First-principles data

(11$\bar{2}$0) rhombohedral BaSrPtSi surface (space group R3m, no. 160), d$_{slab}$ = 6.4 Å | r²SCAN+SOC (remark: doubtful: it includes the strain energy of another functional's geometry) | surface energy 0.63 J/m2
orthorhombic Zr$_2$Al$_3$ (space group Fdd2, no. 43) | EAM (force field) (remark: doubtful: it relaxed to a cell whose proportions differ from the given one's by over 8%) | volume 20.0 Å³/atom
LaNiCuSi2, (100) film, about 8 Å thick (on the ordered crystal's own axes), with Ag for the outermost Cu | HSE06 | calculated band gap 0.00 eV
monoclinic Ba$_2$Cu$_3$AgO$_4$ (space group C2/m, no. 12) | HSE06 (remark: doubtful: it includes the strain energy of another functional's geometry) | energy of mixing from BaCu2O2 and BaAg2O2 in the I41/amd structure -2.866 meV/atom
K3Na3Pt3SbTe5 (space group Cm), middle pair | r²SCAN+rVV10 | calculated gap between filled and empty levels 0.318 eV
USb (space group Fm-3m), (001) surface, 9.1 Å film | TM (remark: doubtful: it includes the strain energy of another functional's geometry) | surface energy 0.83 J/m2
pyrite-type GeN2 (space group Pa-3), Ta substituting for Ge, 1 in 8 | r²SCAN | calculated widest gap near the Fermi level 0.948 eV | calculated gap between filled and empty levels 0.116 eV
AuHgS (space group C2/m), (001) surface, 19.4 Å film | EV93 | work function 4.24 eV
SrYLuF8 (space group C2) | PBEsol | onset of strong absorption (10 per μm) 7.992 eV | reflectance at 589 nm 5.842 % | refractive index at 589 nm 1.637 | extinction coefficient at 589 nm 0.000 | refractive index at 193 nm 1.828 | extinction coefficient at 193 nm 0.000
BiRhF6 (space group R-3) | LDA | calculated widest gap near the Fermi level 1.275 eV | calculated gap between filled and empty levels 1.275 eV
chalcopyrite ZnSnAs2 (space group I-42d) | HSE06 | calculated widest gap near the Fermi level 0.675 eV | calculated gap between filled and empty levels 0.675 eV; vs experiment: band gap = 0.75 eV
orthorhombic Co$_3$Ni (space group Pmmn, no. 59) | mBEEF | net magnetic moment 1.48 μB/atom
monoclinic Pb$_3$Sn$_2$HgTe$_6$ (space group Pm, no. 6) | r²SCAN (remark: doubtful: the cells may differ in a second way, such as a distortion that only some of them made, so their differences needn't come from the stated change) | lattice constant a 7.886 Å | lattice constant c 11.25 Å
NiZrGeAs (space group P4/nmm) | r²SCAN+rVV10 | volume 15.9 Å³/atom
trigonal PdAuNiSn$_2$ (space group P3m1, no. 156) | MACE-MPA-0 (machine-learned potential) (remark: without LO-TO splitting) | highest zone-center phonon frequency 197 cm-1
chalcopyrite CuAlTe$_2$ | r²SCAN | lattice constant a 6.045 Å | lattice constant c 11.99 Å; vs experiment: a = 5.93 Å
monoclinic HfZr$_2$TaSe$_8$ (space group C2/m, no. 12), substitutional chlorine impurity at the selenium site (site 4 of 4), sublattice concentration 1/16 | HSE06+D3(BJ) | density of states within about 0.4 eV of the Fermi level 0.315 states/eV per atom
(11$\bar{2}$0) trigonal BaVAsO$_6$ surface (space group P312, no. 149), d$_{slab}$ = 7.5 Å | HSE06 | calculated band gap 3.27 eV
RhPt3 (space group R-3m), (11-20) surface, 6.9 Å film | MACE-MPA-0 (machine-learned potential) | surface energy 2.08 J/m2
monoclinic Hf$_2$Nb$_2$C$_3$ (space group C2/m, no. 12) | HSE06 | density of states within about 0.2 eV of the Fermi level 0.258 states/eV per atom
Mg2ZnHgTe4 (space group Pm) | PET-OMAD-S+D3(BJ) (machine-learned potential) | formation energy -0.45 eV/atom
β-Al$_2$TiO$_5$ | r²SCAN | lattice constant a 3.596 Å | lattice constant b 9.348 Å | lattice constant c 9.665 Å; vs experiment: a = 3.6 Å (pseudobrookite, Cmcm setting, single-crystal X-ray diffraction, on the paper's own axes)
tetragonal Mg$_4$RhNi (space group I422, no. 97) | PBEsol | volume 17.5 Å³/atom
NaAgAl2Se4 (space group I-4) | MACE-MPA-0+D3(BJ) (machine-learned potential) | bulk modulus 44 GPa
(110) tetragonal GaNbO$_4$ surface (space group I4$_1$md, no. 109), d$_{slab}$ = 9.3 Å | HSE06 | mean distance to the nearest neighbour 1.872 Å | distance between the film's outermost nuclei 8.972 Å | shortest distance between two atoms 1.812 Å
rhombohedral SrInB$_2$O$_6$ (space group R$\bar{3}$, no. 148), neutral strontium vacancy, 40-atom supercell, referenced to the pure elements | HSE06 (remark: doubtful: it includes the strain energy of another functional's geometry) | formation energy 12.28 eV
Hf$_3$RhCu$_2$, (110) film, ~9 Å slab cut parallel to the {110} planes of the cubic parent structure | HSE06 | work function 3.97 eV
hexagonal SrTa$_4$O$_{11}$ (space group P6$_3$22, no. 182), substitutional tellurium impurity at the tantalum site (site 2 of 2), sublattice concentration 1/8 | PBEsol | lattice constant a 6.314 Å | lattice constant c 12.34 Å | mean distance from the doped site to its 6 nearest neighbours 2.052 Å | change in volume per atom 1.209 %
Rb2ZnGeSe4 (space group I-42m), P substituting for Se, 1 in 16 | r²SCAN | net spin moment of the cell 1 μB | largest spin moment on one atom 0.442 μB
ReOF2 (space group C2/m), sheet, 2 layers | HSE06 (remark: doubtful: the k-mesh, or the interpolation on it, may be too coarse) | density of states within about 0.2 eV of the Fermi level 0.148 states/eV per atom
Ta3NbC2N2 (space group P-6m2), neutral Ta-on-Nb antisite, 32-atom cell | HSE06 | density of states within about 0.4 eV of the Fermi level 0.418 states/eV per atom
tetragonal Y$_2$NiAl$_4$Si$_2$ (space group I4/mmm, no. 139) | HSE06 | density of states within about 0.4 eV of the Fermi level 0.272 states/eV per atom